Calculated properties

formula; symmetry; system; observed; theory; result
ZnAuTiSi; #47; -; -; SG4; "density of states within about 0.2 eV of the Fermi energy 0.394 states/eV per atom; average band velocity magnitude at EF 5.131 10⁵ m/s"
ScNi4Al; Cmmm; -; -; hybrid DFT (HSE06); "density of states within about 0.2 eV of the Fermi energy 0.335 states/eV per atom; Hill-averaged shear modulus GH 73.67 GPa; Young's modulus (Voigt–Reuss–Hill average) 191.1 GPa; νH 0.297; longitudinal wave velocity of the polycrystalline aggregate 6.258 km s⁻¹; S-wave velocity of the polycrystalline material 3.361 km s⁻¹"
Y2InSn; Amm2; -; -; DFT (r2SCAN); "density of states within about 0.2 eV of the Fermi energy 0.663 states/eV per atom; average band velocity magnitude at EF 3.889 10⁵ m/s; free-carrier plasma energy averaged over all directions 3.354 eV; ρ × λ (directional average) 18.95 10⁻¹⁶ Ω m²"
Co3WTi4; #123; -; -; HSE12; density of states within about 0.2 eV of the Fermi energy 0.535 states/eV per atom
TiZrCN; R3m; on the lattice of HfZrCN; -; rev-vdW-DF2; "density of states within about 0.2 eV of the Fermi energy 0.351 states/eV per atom; average band velocity magnitude at EF 5.874 10⁵ m/s"
Co2FeAl; Fm-3m; -1.2% uniaxial strain along [001]; CoFe0.5Al0.5 (Pm-3m): ordered moment = 2.68 μB (film, 10 nm, for Fe, 300 K, XMCD sum rules); DFT (LDA); "density of states within about 0.2 eV of the Fermi energy 0.499 states/eV per atom; average band velocity magnitude at EF 3.789 10⁵ m/s; spin polarization ratio near the Fermi energy -10.76 %; maximum site-projected spin moment 2.538 Bohr magnetons; ΔE vs. the undeformed cell 0.960 meV atom⁻¹; σ (uniaxial, tension positive) -2.256 GPa"
MgZn2Nb; #123; on the lattice of NbZn2Al; -; rMS-RPBEl; "density of states within about 0.2 eV of the Fermi energy 0.422 states/eV per atom; average band velocity magnitude at EF 4.510 10⁵ m/s"
NbZrHfTe6; #156; -; -; hybrid DFT (HSE06); density of states within about 0.2 eV of the Fermi energy 0.355 states/eV per atom
niobium digermanide; #139; -; -; BEEF-vdW; "density of states within about 0.2 eV of the Fermi energy 0.324 states/eV per atom; average band velocity magnitude at EF 6.710 10⁵ m/s"
AlTiHf2; #123; -; -; WC; "density of states within about 0.2 eV of the Fermi energy 0.878 states/eV per atom; average band velocity magnitude at EF 2.253 10⁵ m/s"
PtCaSiGe2; #107; -; -; DFT-PBEsol; density of states within about 0.2 eV of the Fermi energy 0.320 states/eV per atom
NiB; Cmcm; -; -; hybrid DFT (HSE06); "density of states within about 0.2 eV of the Fermi energy 0.181 states/eV per atom; average band velocity magnitude at EF 7.465 10⁵ m/s"
AuCu2La; #123; -; -; DFT (LDA); "density of states within about 0.2 eV of the Fermi energy 0.616 states/eV per atom; average band velocity magnitude at EF 4.640 10⁵ m/s"
D022 tantalum trialuminide; -; -1% biaxial strain in the (100) plane; -; DFT (r2SCAN); "density of states within about 0.2 eV of the Fermi energy 0.146 states/eV per atom; ΔE vs. the undeformed cell 2.968 meV atom⁻¹; average in-plane stress (σxx + σyy)/2 (tensile > 0) -3.118 GPa"
columbium; #70; -; -; GAM; "density of states within about 0.2 eV of the Fermi energy 1.226 states/eV per atom; average band velocity magnitude at EF 4.766 10⁵ m/s"
Pt2LuLa; #38; -; -; hybrid DFT (HSE06); "density of states within about 0.2 eV of the Fermi energy 0.496 states/eV per atom; average band velocity magnitude at EF 5.580 10⁵ m/s; Hill-averaged shear modulus GH 31.60 GPa; Young's modulus (Voigt–Reuss–Hill average) 85.63 GPa; νH 0.355; longitudinal wave velocity of the polycrystalline aggregate 3.336 km s⁻¹"
InSbNAs; #160; -; -; DFT (r2SCAN); density of states within about 0.2 eV of the Fermi energy 0.360 states/eV per atom
Pt2Hf; #63; on the lattice of TaPt2; -; DFT-PBEsol; "density of states within about 0.2 eV of the Fermi energy 0.638 states/eV per atom; free-carrier plasma energy averaged over all directions 4.694 eV; ρ × λ (directional average) 10.73 10⁻¹⁶ Ω m²"
Cr3Nb; #71; -; -; DFT (LDA); "density of states within about 0.2 eV of the Fermi energy 0.635 states/eV per atom; average band velocity magnitude at EF 4.994 10⁵ m/s"
AgPtW6; #200; on the lattice of Nb6PtAg; -; WC; density of states within about 0.2 eV of the Fermi energy 1.022 states/eV per atom
IrGe; #62; -; -; DFT-PBEsol; "density of states within about 0.2 eV of the Fermi energy 0.576 states/eV per atom; Hill-averaged shear modulus GH 65.30 GPa; Young's modulus (Voigt–Reuss–Hill average) 176.0 GPa; νH 0.348; longitudinal wave velocity of the polycrystalline aggregate 4.433 km s⁻¹; S-wave velocity of the polycrystalline material 2.143 km s⁻¹"
ordered Mg0.5Cd0.5PtIn; #115; +2% biaxial strain in the (001) plane, other dimensions held; -; hybrid DFT (HSE06); "density of states within about 0.2 eV of the Fermi energy 0.405 states/eV per atom; average in-plane stress (σxx + σyy)/2 (tensile > 0) 3.481 GPa"
Sn4Cu; #68; +2% uniaxial strain along [010], other dimensions held; -; vdW-DF3-opt1; density of states within about 0.2 eV of the Fermi energy 0.445 states/eV per atom
ZrNbV4; F-43m; -; -; OFR2; density of states within about 0.2 eV of the Fermi energy 1.816 states/eV per atom